First-principles data

Mg3AlGaS6 (R3m) by BLYP => volume 22.9 Å³/atom
Sc2GaAlN4 (P4/mmm), at 7.5 GPa by r²SCAN => volume 10.0 Å³/atom
H3SI (R3m) by HSE06+D3 => volume 18.7 Å³/atom
GaN₂Sc (R-3m) by GGA-PBEsol => volume 10.3 Å³/atom
In₄NPSb₂ (I-4) by PET-OMat-S (machine-learned potential) => volume 27.5 Å³/atom
Al₂NiPt (Fm-3m) by mBEEF => volume 12.9 Å³/atom
Hg₃MgS₄ (P3m1) by DFT-LDA => volume 23.9 Å³/atom
Cs₃Pd₂RbSe₃Te (P1) by GGA-PBEsol => volume 32.0 Å³/atom
Cs2PtF6 (Fm-3m) by GGA-PBEsol => volume 20.1 Å³/atom
GaInS₂ (I4/mcm) by PET-OMAD-S (machine-learned potential) => volume 22.3 Å³/atom
CuHfRhSi₂ (I-4m2) by MACE-MPA-0 (machine-learned potential) => volume 14.7 Å³/atom
NbS₂Se₂Sn (P-3m1) by r²SCAN+rVV10 => volume 22.6 Å³/atom
Bi₂Ga₄SeSn (I-42m) by r²SCAN => volume 29.5 Å³/atom
CrNi4 (I4/m) by r²SCAN => volume 10.5 Å³/atom
NbRu₂Ta₂W (Cmmm) by PET-OMAD-S (machine-learned potential) => volume 15.8 Å³/atom
tetrapalladium sulfide (P-42₁c), uniaxially strained by -1% along [110] by r²SCAN+D3(BJ) => volume 14.6 Å³/atom
CrNi₈V (P4/m), (001) in-plane biaxial strain of +2.4% by mBEEF => volume 10.7 Å³/atom
BiInRb₂ (Cmcm) by r²SCAN+SOC => volume 42.3 Å³/atom
Co₃Mo (Pmmn) by r²SCAN (remark: doubtful) => volume 11.4 Å³/atom; vs observed: Co3Mo (P63/mmc): volume = 11.69 Å³/atom (diffraction)
Al₄Ni₃Ru (P4/mmm) by OFR2 => volume 12.1 Å³/atom
Ag₂BLi₆ (Fm-3m) by BEEF-vdW => volume 16.0 Å³/atom
Bi2CrAlO6 (R3) by r²SCAN+rVV10 => volume 11.4 Å³/atom
RhRu₃Sn₈ (P422), (100) in-plane biaxial strain of +1% by MACE-MPA-0 (machine-learned potential) => volume 20.1 Å³/atom
AgAuSn4Bi6 (P1) by PET-MAD-S 1.6 (machine-learned potential) => volume 37.7 Å³/atom